Calculated properties

Calculations on a rock-salt lead(II) selenide(110) slab (Fm-3m) (11.0 Å film) with r²SCAN+rVV10 (remark: doubtful: it includes the strain energy of another functional's geometry) yield a surface energy of 0.64 J/m².
Calculations on HfZrC2 (R-3m) with optB86b-vdW yield a density of states within about 0.4 eV of the Fermi level of 0.156 states/eV per atom.
With GGA-PBE, we obtain for Sn2Pb2SeS3 (P4/mmm) a highest zone-centre vibration of the computed cell of 122.3 cm⁻¹.
Calculations on LiAgTa2O6 (R32) with GGA-PBE yield a formation energy of -2.31 eV per atom.
Calculations on S substituting for Br (next to 1 Cr and 2 Cu) in CuCrBr4 (P2/m) (1 in 16) with rVV10 yield a density of states within about 0.4 eV of the Fermi level of 0.459 states/eV per atom, a spin polarisation near the Fermi level of 65.99 %, a net spin moment of the cell of 11 μB and a largest spin moment on one atom of 2.835 μB.
Calculations on a GeSiO4(001) slab (P-421m) (5.6 Å film) with GGA-PBEsol yield an ionization potential of 8.03 eV.
Calculations on Bi2InSbS6 (Cm) with PBE+D3(BJ) yield a mean spacing of the layers of 8.601 Å.
With PET-OMat-S (machine-learned potential), we obtain for CoFe (Cmmm) a volume of 11.4 Å³ per atom. Measurements on CoFe (Pm-3m) find a volume of 11.66 Å³/atom (diffraction).
Calculations on a neutral monovacancy (site 2 of 2) in Mg (magnesium metal) (R-3m) (27-atom cell, from the pure elements) with GGA-PBE yield a formation energy of 0.85 eV.
Calculations on Li2ClBr (P4/mmm) with GGA-PBE yield a formation energy of -1.72 eV per atom.
Calculations on a neutral W-on-Te antisite defect in a sheet of WSeTe (36-atom cell) with GGA-PBEsol yield a net spin moment of the cell of 2 μB and a largest spin moment on one atom of 0.704 μB.
Calculations on P substituting for Se (site 4 of 4) in InGa3Se4 (P3m1) (1 in 16) with PBEsol+D3 yield a calculated widest gap near the Fermi level of 0.237 eV and a calculated gap between filled and empty levels of 0.000 eV.
Calculations on CaZnCu4 (Cmmm) with r²SCAN yield a density of states within about 0.4 eV of the Fermi level of 0.393 states/eV per atom.
Calculations on a (11-20) slab of Ba2N (dibarium nitride) (R-3m) (7.9 Å film) with LDA (remark: doubtful) yield a work function of 0.71 eV.
With vdW-DF-cx, we obtain for B2 MgAu (Pm-3m) a bulk modulus of 94 GPa.
With r²SCAN+D4, we obtain for AlInSb2 (P4/mmm) (remark: doubtful: it includes the strain energy of another functional's geometry) an energy of mixing from InSb and AlSb in the Fm-3m structure of 36.69 meV/atom.
With HSE03, we obtain for SnGe2SiO8 (Imm2) a calculated widest gap near the Fermi level of 3.433 eV and a calculated gap between filled and empty levels of 3.433 eV.
Calculations on a PtAu(11-20) slab (P-6m2) (5.6 Å film) with GGA-PBE (remark: doubtful: it includes the strain energy of another functional's geometry) yield a surface energy of 1.55 J/m².
With rigid-ion Morse (force field), we obtain for a MgZnO2(010) slab (Cmmm) (7.9 Å film) a surface energy of 2.91 J/m².
Calculations on a 2D form of WMoS2Se2 (Cm) (1 layer) with PBE+D3(BJ) yield an electron affinity of 3.87 eV.
With LDA, we obtain for a GaAl2NAs2(100) slab (Imm2) (5.7 Å film) an electron affinity of 4.69 eV.
With GGA-PBEsol, we obtain for Pt3Rh (Pm-3m) (remark: doubtful: the average over energy may be far from the value at the Fermi level itself, and can even change the other way) a density of states within about 0.4 eV of the Fermi level of 1.579 states/eV per atom.
With GGA-PBE, we obtain for Mg2CdZnO4 (R-3m) a calculated smallest direct gap of 1.830 eV.
With HSE06@PBE, we obtain for the (0001) surface of β-Ge3N4 (P63/m) (6.2 Å film) an electron affinity of 4.83 eV.
With PW91, we obtain for a LaNi2Ge2(100) slab (I4/mmm) (4.2 Å film) a work function of 3.67 eV.
With r²SCAN, we obtain for the (001) surface of ZnAs (Pbca) (11.5 Å film) an ionization potential of 4.91 eV.
With GGA-PBE, we obtain for a Co2GeSi(001) slab (P21) (9.0 Å film) a work function of 4.52 eV.
With revPBE+D3, we obtain for a sheet of Bi2Te2Se (R-3m) (3 layers) an ionization potential of 4.99 eV.
Calculations on the (11-20) surface of In2PSb (R3m) (8.8 Å film) with GGA-PBE yield an ionization potential of 4.72 eV.
With GGA-PBEsol, we obtain for a NiZnSn2(10-10) slab (P-3m1) (3.6 Å film) a work function of 4.31 eV.
Calculations on AlGaAs2 (P3m1) with HSE06@PBE yield a calculated smallest direct gap of 1.424 eV.
Calculations on sinoite (disilicon dinitride oxide) with PBE0@PBE yield a calculated band gap of 7.26 eV.